Calculated properties

alpha-Sn; DFT (PBEsol); atomic volume: 35 Å^3/atom; vs observed: volume = 34.19 Å³/atom (diffraction)
W2MoGe2Si4 [No. 42]; PET-OMAD-S (machine-learned potential) (remark: without LO-TO splitting); highest-frequency Γ mode without LO–TO splitting: 399 cm^-1
HgIn2S4 thiospinel; DFT (PBEsol); atomic volume: 23 Å^3/atom; vs observed: volume = 22.57 Å³/atom (diffraction)
Al3GaPAs2Sb [No. 8]; DFT (PBEsol); calculated electronic band gap: 0.8 eV